Calculated properties

Formula & Symmetry & Case & Method & Calculated energy gap [eV] & experimental value \\
\hline
InBAsP & Pmn2$_{1}$, no. 31 & (001) in-plane biaxial strain of -2.4%, no out-of-plane cell relaxation & HSE06@PBE & 0.83 & - \\
ZrTiI8 & C2 & -0.5% biaxial strain in the (100) plane & PBE+D3(BJ) & 1.01 & - \\
MoSeS & P-3m1 & - & rev-vdW-DF2 & 0.67 & MoSeS (P3m1): band gap 1.96 eV (film, 1 layer, 13 K, scanning tunnelling spectroscopy) \\
InCuSSe & R3m, no. 160 & +0.5% [11-20] uniaxial strain & DFT (PBE) & 0.00 & unstrained InCuSSe (alloy, I-42d): band gap 1.2 eV \\
Sn3S5Se & P3m1 & - & hybrid DFT (HSE06) & 1.48 & - \\
Al$_{2}$CuZr & P4/nmm, no. 129 & - & DFT (PBE) & 0.00 & - \\
K$_{2}$ClI & R-3m, no. 166 & - & DFT (PBE) & 3.73 & - \\
AlGaSb$_{2}$ & R3m, no. 160 & - & DFT (LDA) & 0.19 & - \\